Simulation summary

formula  space group  case  expt.  functional  remark  result
MgCd4Te5  I-4m2  -  -  HSE06  -  computed Eg 1.79 eV
Hf2Cu2In  P42/mnm  -  -  r²SCAN  -  volumetric mass density 11.50 g/cm³; formation energy ΔEcp relative to the most competing phases -69 meV/atom; E_coh 4.87 eV per atom; electronic DOS g(EF) 0.64 per eV per atom
Ca3Zn2P4  C2/m  -  -  r²SCAN  -  volumetric mass density 3.41 g/cm³; formation energy ΔEcp relative to the most competing phases 27 meV/atom; E_coh 3.54 eV per atom
Hf4N3  R3m  (10-11) surface  -  r²SCAN  -  r2SCAN-calculated energy of nondissociative adsorption of N2 -4.03 eV
BaGa2Se4  Cccm  neutral Se-site vacancy, Se-rich  -  r2SCAN+rVV10  -  defect formation enthalpy ΔHf 2.80 eV
Ti2FeSi2  C2/m  (010) surface, slab: large  -  r²SCAN  -  ΔE_Cl* (r2SCAN) -3.04 eV; OH adsorption energy (r2SCAN) -2.73 eV; difference in adsorption energy (Cl minus OH) at the r2SCAN level -0.303 eV
GdYAl  Pnma  -  -  r²SCAN  -  volumetric mass density 5.61 g/cm³; formation energy ΔEcp relative to the most competing phases 11 meV/atom; E_coh 4.24 eV per atom; electronic DOS g(EF) 0.49 per eV per atom
As4Te3Se3  Cm  -  As2Se1.5Te1.5 (alloy, amorphous): optical gap 0.94 eV (optical absorption edge)  HSE06  -  computed Eg 0.57 eV
Zn12TiGe5O24  P1  (10-1) surface  -  r²SCAN  -  surface energy γ 1.09 J/m2
monoclinic Sr2CaWO6  -  -  volume 13.84 Å³/atom (293 K, diffraction)  HSE06  -  average volume per atom 13.8 Å3/atom
Hf3TaAl2C2  P3m1  -  -  LDA  -  shear modulus 119 GPa; tensile modulus 288 GPa
ZrTiB2  Amm2  -  -  r²SCAN  the magnetic order is undecided  maximum on-site magnetic moment 0.09 μB; spontaneous magnetization 0.05 T; absolute value of the spin polarization at EF 18 %; lowest energy among non-FM spin configurations, referenced to FM 1 meV per magnetic atom